Calculated properties

[HSEsol] HfTeS, sheet: ionization energy = 5.58 eV
[rSCAN] MnBi2Te4 (R-3m), sheet, 1 layer: ionization energy = 5.00 eV
[DFT (PBE)] GaCaGeH (P3m1), (112̄0) surface, 10.4 Å slab: ionization energy = 4.16 eV
[DFT (PBE)] AlInCdS₄, neutral S-site vacancy (VS) (next to 3 Cd and 1 In) in a sheet, 28 atoms per supercell (remark: doubtful): ionization energy = 4.97 eV
[HSE06@PBE] β-Si3N4 (P63/m), (0001) surface, 7.2 Å film: ionization energy = 6.62 eV
[r2SCAN+rVV10] GePb₃C₃Sn (P3m1), (112̄0) surface, 7.9 Å slab: ionization energy = 4.91 eV
[HSE06@PBE] MoTeSe (C2/m), sheet, number of layers: 1: ionization energy = 5.07 eV
[optB88-vdW] antimonselite (Sb₂Se₃), sheet, 2L: ionization energy = 5.24 eV; vs experiment: Sb2Se3 (orthorhombic, Pbnm setting, Pnma): ionisation energy 5.13 eV ((100) face, XPS valence band edge and secondary electron cut-off)
[DFT (PBEsol)] AlGa₅N₆ (P31m), (101̄0) surface, 14.3 Å slab: ionization energy = 5.99 eV
[DFT (PBEsol)] Ta₂O₅ (Pmmn), (010) surface, 13.0 Å slab: ionization energy = 5.64 eV
[r2SCAN meta-GGA] H₂NiO₂ (P3̄m1), sheet, 2L: ionization energy = 2.81 eV
[RPBE] rutile GeO₂ (P4₂/mnm), (100) surface, 4.4 Å slab: ionization energy = 8.44 eV
[optB88-vdW] ordered In₀.₅Ga₀.₅As (P3m1), (112̄0) surface, 8.4 Å slab: ionization energy = 5.20 eV
[DFT (PBE)] Ga₃PAsSb (P3m1), (112̄0) surface, 4.0 Å slab: ionization energy = 5.08 eV
[PBE+D3] GaS, sheet: ionization energy = 6.33 eV
[DFT-LDA] alpha-SnO (P4/nmm), sheet, 2L: ionization energy = 4.54 eV; vs experiment: SnO (P4/nmm): ionisation energy 4.65 eV (film, p-type, measured in air, photoelectron spectroscopy in air)
[DFT (PBEsol)] SnNi₂Sc₂Te (R3m), (112̄0) surface, 8.6 Å slab: ionization energy = 3.87 eV
[PBE+D3(BJ)] Mo3Se2S4 (P1), sheet, 2 layers (remark: doubtful): ionization energy = 5.25 eV
[r2SCAN+rVV10] CdPbSSe (R3m), (112̄0) surface, 10.4 Å slab: ionization energy = 5.38 eV
[DFT-LDA] CuPt-ordered In₀.₅Ga₀.₅P, (112̄0) surface, 10.0 Å slab: ionization energy = 5.43 eV
[WC] ordered GaSe₀.₅S₀.₅, sheet: ionization energy = 5.91 eV
[HSE06@PBE] theta-Al₂O₃, (100) surface, 11.4 Å slab: ionization energy = 8.22 eV
[HSE06 hybrid DFT] InS, Sb on the S site (SbS) in a sheet, with 12.5% antimony (remark: doubtful: the step to a band edge, which was taken from another method's bands, may not hold here): ionization energy = 6.26 eV
[DFT (PBE)] Sn₂MgGe₃O₆, sheet (remark: doubtful): ionization energy = 5.31 eV
[HSE06@PBE] InBi₂SbTe₃Se₃, neutral Se on the Te site (SeTe) (next to 1 Bi and 2 In) in a sheet, 20 atoms per supercell (remark: doubtful): ionization energy = 5.72 eV
[B3LYP] 2H-SnS2 (P-3m1), sheet, 3 layers: ionization energy = 7.41 eV; vs experiment: SnS2 (P-3m1): ionisation energy 6.44 eV (single crystal, 300 K, slight surface contamination, possible band bending, XPS)
[r2SCAN+D4] alpha-Sb₂Te₃, sheet, 2L: ionization energy = 4.88 eV
[DFT (PBEsol)] hexagonal CdTe, (112̄0) surface, 4.6 Å slab: ionization energy = 5.56 eV; vs experiment: CdTe (F-43m): ionisation energy 5.7 eV
[DFT-LDA] Bi₂Te₂S (R3̄m), sheet, 2L: ionization energy = 5.31 eV
[revPBE] CaFCl (P63/mmc), (11-20) surface, 5.9 Å film: ionization energy = 6.59 eV
[DFT (PBEsol)] As2SeS2, sheet: ionization energy = 5.72 eV
[rSCAN] Y₂Te₂S, neutral S on the Te site (STe) in a sheet, 35 atoms per supercell: ionization energy = 6.15 eV